Simulation summary

Compound & Space group & Case & Functional & Result & experiment \\
\hline
α-quartz SiO$_2$ & P3$_1$21 & ε$_{biax}$ = -2.4% in the (0001) plane & GGA-PBE & volume 12.5 A^3/atom & unstrained SiO2 (P3121): volume 12.58 Å³/atom (diffraction) \\
BV$_2$ & P-3m1 & - & GGA-PBE & ΔH$_f$ -0.18 eV/atom & - \\
3C-SiC & F-43m & ε$_{biax}$ = +2% in the (110) plane & GW (G0W0 from PBEsol) & calculated electronic band gap 2.05 eV & unstrained SiC (β (cubic, 3C), F-43m): band gap 2.3 eV \\
PtNiSi$_4$ & R-3m & lattice parameters set to CoNiSi$_4$ values & r²SCAN & mean NN distance 2.246 Å; average distance from the Pt site to its 8 nearest neighbors 2.366 Å & - \\
wurtzite BeO & P63mc & -1.5% biaxial strain in the (0001) plane & GGA-PBEsol & ε$_⊥$ (normal to the (0001) plane) 0.569 % & - \\
Mo$_3$TiN$_4$ & Pm-3m & - & GGA-PBEsol & ΔH$_f$ -0.66 eV/atom & - \\
Rb$_3$KBr$_4$ & Pm-3m & - & GGA-PBEsol & volume 39.0 A^3/atom & - \\
antifluorite Na$_2$S & Fm-3m & - & GGA-PBEsol & Voigt–Reuss–Hill shear modulus 18.31 GPa; VRH Young's modulus 45.58 GPa; c$_{11}$ 55.75 GPa; c$_{12}$ 16.77 GPa; c$_{44}$ 17.56 GPa & C11 81.4 GPa (antifluorite), C12 33.4 GPa (antifluorite), C44 21.3 GPa (antifluorite) \\